Computed values

| compound | symmetry | case | method | remark | result | experiment |
|---|---|---|---|---|---|---|
| Cd3S2Te | Cm | - | HSE06 hybrid DFT | - | shortest S nearest-neighbour distance 2.530 angstrom; largest S–ligand distance in the first coordination shell 2.629 angstrom | - |
| Fe2AgS4 | Fd-3m | - | r2SCAN meta-GGA | not the ground state | volume 17.1 Å³ per atom | - |
| ZrHf4Co | P4/mmm | - | SevenNet-l3i5 (machine-learned potential) | - | volume 20.1 Å³ per atom | - |
| RbLiHgSe2 | I-4m2 | - | DD-RSH-CAM | - | calculated Eg (direct) 1.879 eV | - |
| Ti2FeN | R-3m | - | DFT (PBEsol) | - | enthalpy of formation -1.00 eV per atom | - |
| TiTe2 | P63/mmc | - | r²SCAN+D3(BJ) | - | electronic density of states near the Fermi level (within about 0.2 eV) 0.353 states/eV per atom; Voigt–Reuss–Hill shear modulus 17.48 GPa; modulus of elasticity (Hill average) 44.75 GPa; relative energy (octahedral 1T polymorph taken as zero) 112.6 meV/atom; Poisson's ratio (Voigt–Reuss–Hill average) 0.280 | - |
| CaCu3Si2 | P6/mmm | - | vdW-DF-cx | doubtful: it includes the strain energy of another functional's geometry | enthalpy of formation -0.24 eV per atom | - |
| PdAl2 | Fm-3m | at 8 GPa | DFT-LDA | - | volume 15.8 Å³ per atom | - |
| cubic inverse perovskite Ca3GeO | - | at 4 GPa | HSE06 hybrid DFT | doubtful: two programs disagree under PBEsol | optical constant k at λ = 193 nm 1.637 | - |
| Ti6Al2PN | C2/m | - | r²SCAN+SOC | doubtful: it includes the strain energy of another functional's geometry | enthalpy of formation -0.86 eV per atom | - |
| Cd2Zn2Hg2S3Se3 | P1 | P1 order with 75% unlike pairs | MACE-MPA-0 (machine-learned potential) | - | vt (polycrystal) 1.729 km/s; Debye temperature from elastic constants 194.8 K | - |
| NiAgCu5 | R3m | ε_biax = +1% in the (0001) plane | EAM (force field) | - | energy relative to the unstrained structure 1.394 meV/atom; average of the two in-plane principal stresses (tension taken as positive) 1.692 GPa | - |
| Li2Ge2Se3 | C2/m | - | DFT (PBEsol) | - | density 4.045 g/cm3; average nearest-neighbour interatomic distance 2.506 angstrom; lattice parameter b 4.066 angstrom; cell length c 6.706 angstrom; average distance from the Ge site to its 5 nearest neighbors 2.778 angstrom | - |
| PbSiO4 | F-43m | with the lattice vectors of SnSiO4 | SevenNet-l3i5 (machine-learned potential) | without LO-TO splitting | maximum zone-center phonon frequency (no LO-TO splitting) 1131 1/cm | - |
| Lu2ZnSi | P4/mmm | - | DFT (PBEsol) | - | mean Fermi velocity ⟨vF⟩ 4.692 10⁵ m/s | - |
| Pd4NiCuSn2 | Pmmm | [010]–[001] shear strain: +3% | DFT (PBEsol) | without LO-TO splitting | maximum zone-center phonon frequency (no LO-TO splitting) 226 1/cm | - |
| Fe7Si | I4/mmm | - | DFT-LDA | - | M_orb for the most magnetic atomic species 0.039 Bohr magnetons; Poisson's ratio (Voigt–Reuss–Hill average) 0.297; longitudinal sound speed in the polycrystalline material 6.953 km/s; vt (polycrystal) 3.733 km/s; Debye temperature from elastic constants 570.2 K | - |
| Mg3HgZn2S6 | P1 | P1 chemical order, 47% hetero-pairs | DFT (PBEsol) | - | density 3.781 g/cm3; average nearest-neighbour interatomic distance 2.381 angstrom; unit-cell parameter a 7.562 angstrom; lattice parameter b 7.871 angstrom; cell length c 10.23 angstrom | - |
| C13H16Ru | P-1 | at 2 GPa | rev-vdW-DF2 | - | volume 7.6 Å³ per atom | C13H16Ru (P-1) at ambient pressure: volume 8.54 Å³/atom (100 K, diffraction) |
| ReW3S7Te | P3m1 | - | r²SCAN+D3(BJ)+SOC | doubtful | electronic density of states near the Fermi level (within about 0.4 eV) 0.246 states/eV per atom; largest single-site spin moment (m_max) 0.511 Bohr magnetons | - |
| CuNi2AuIn2 | Cmmm | with the lattice vectors of PdNi2AuIn2 | DFT-LDA | - | electronic density of states near the Fermi level (within about 0.2 eV) 0.596 states/eV per atom | - |
| TaMoRuCo4Rh | Amm2 | +3% [100] uniaxial strain, lateral dimensions fixed | r2SCAN meta-GGA | - | average nearest-neighbour interatomic distance 2.534 angstrom; shortest Mo nearest-neighbour distance 2.547 angstrom; largest Mo–ligand distance in the first coordination shell 2.683 angstrom | - |
| Zr2Ta3Cr | R-3m | uniaxial strain ε = +1.2% along [1-100] | PET-OMAD-S (machine-learned potential) | - | volume 18.4 Å³ per atom | - |
| alpha-B2O3 | P3121 | uniaxial strain ε = +1.5% along [0001] | DFT (PBEsol) | - | energy relative to the unstrained structure 0.056 meV/atom; uniaxial stress (+ tensile, − compressive) 0.706 GPa | - |
| Rb3K3Cd6AsP5 | P31m | - | DFT (PBEsol) | - | volume 28.5 Å³ per atom | - |
| PtZn8 | I4/mmm | ε_biax = +2% in the (001) plane | DFT (PBEsol) | doubtful | energy relative to the unstrained structure 3.265 meV/atom | - |
| Ta2S5 | C2/c | - | DFT-LDA | - | CBM effective mass 0.23 m_0 | - |
| C4Cl3CoO4Ge | R3 | with the lattice vectors of C4Cl3CoO4Sn | HSE06+D3 | - | CBM effective mass 2.87 m_0 | - |
| CdZrSi2O7 | C2 | uniaxial strain ε = -4.5% along [100] | HSE06 hybrid DFT | - | largest Cd–ligand distance in the first coordination shell 2.262 angstrom; average strain perpendicular to the loading direction 1.523 % | - |
| C10H8I2N2Pt | C2/c | at 6 GPa | r²SCAN+D3(BJ) | - | minimum optical phonon frequency ω_min at the Γ point (imaginary modes negative) 23.25 1/cm | - |
| C6H13ClN2 | Cmc21 | at 1 GPa | rVV10 | - | calculated Eg (direct) 4.581 eV | - |
| TaNbMo8 | P4/m | +0.5% biaxial strain in the (100) plane | r2SCAN meta-GGA | - | volume 16.2 Å³ per atom | - |